Computed values

Q: What does GGA-PBEsol give for the (11-20) surface of calcium aluminum silicide (CaAl2Si2) (#164) (8.3 Å thick film)?
A: The specific surface energy is 0.99 J/m².

Experiment gives ZnTiO3 (R-3) a band gap of 3.06 eV.
Q: What does HSE give for ilmenite-type ZnTiO3?
A: The theoretical band gap is 4.77 eV.

Task: estimate the GGA-PBE result for As substituting for S (site 2 of 3) in 6H-ZnS (P63mc) (1 in 18).
Answer: unit-cell edge length a 3.850 Å, unit-cell edge length c 19.01 Å, ⟨dNN⟩ (dopant site, 4-fold coordination) 2.416 Å and relative change in mean atomic volume 0.841 %

Task: estimate the HSEsol result for a Br substitutional on Se (BrSe) in SiSeS (#50) (1 out of 16) (remark: doubtful).
Answer: theoretical widest gap in the density of states around EF 1.578 eV

Task: estimate the optB88-vdW result for a two-dimensional structure of orthorhombic Sb2Se3 (2-layer stack).
Answer: electron effective mass m* 0.19 m_0

Q: What does LDA give for a two-dimensional structure of Ga2TeSe (#160) (1 layer thick) (remark: doubtful)?
A: The VBM depth below vacuum is 5.27 eV.

Task: estimate the HSE result for CdAlCrS4 (Imma).
Answer: maximum spin magnetic moment on a single atom 2.864 Bohr magnetons

As measured, Nb2N (P-31m) has a formation enthalpy of -255.6 kJ/mol (298.15 K, combustion bomb calorimetry).
Task: estimate the LDA result for beta-Nb2N.
Answer: ΔEf -1.23 eV per atom

Q: What does GGA-PBE give for the (110) surface of magnesium zinc oxide (Mg3ZnO4) (#123) (6.4 Å thick film)?
A: The avg. NN distance rNN is 2.115 Å, the slab thickness between the outermost nuclei is 4.436 Å and the minimum nearest-neighbour distance is 2.090 Å.

Task: estimate the GGA-PBEsol result for an In substitutional on Ge (InGe) (site 2 of 7) in Ge7Si (#156) (1 out of 28).
Answer: unit-cell edge length a 3.998 Å, unit-cell edge length c 13.19 Å, ⟨dNN⟩ (dopant site, 4-fold coordination) 2.554 Å and relative change in mean atomic volume 1.308 %

Task: estimate the PBE0@PBE result for a beta-Ge3N4(0001) slab (6.1 Å thick film).
Answer: CBM depth below vacuum 4.17 eV

Task: estimate the r²SCAN result for a neutral Li-on-Co antisite defect (LiCo) (site 1 of 2) in intermetallic LiCo2 (#194) (36-atom supercell, Li-rich conditions) (remark: doubtful: it includes the strain energy of another functional's geometry).
Answer: defect formation energy 0.95 eV

Task: estimate the GGA-PBEsol result for a Ga substitutional on Co (GaCo) in intermetallic CoAl (#166) (1 out of 16).
Answer: substitution energy 0.36 eV

Q: What does GGA-PBEsol give for Na2Mn2AsSb (P4mm) (remark: not the ground state)?
A: The near-Fermi-level density of states (DOS, window half-width ≈ 0.4 eV) is 0.636 states/eV per atom, the spin polarisation near the Fermi level is -13.56 % and the maximum spin magnetic moment on a single atom is 2.145 Bohr magnetons.

Q: What does PBE+D3(BJ) give for a Sb substitutional on Se (SbSe) (site 4 of 4) in Ga2SeS (#156) (1 out of 12)?
A: The unit-cell edge length a is 3.717 Å, the unit-cell edge length c is 30.98 Å, the ⟨dNN⟩ (dopant site, 3-fold coordination) is 2.589 Å and the relative change in mean atomic volume is 0.076 %.

Q: What does GGA-PBE give for CsPbCl2F (#65)?
A: The D_calc is 4.386 g/cm^3, the avg. NN distance rNN is 2.873 Å, the unit-cell edge length a is 9.579 Å, the b-axis lattice constant is 11.65 Å, the unit-cell edge length c is 5.835 Å and the mean F–neighbor distance (2 nearest neighbors) is 2.403 Å.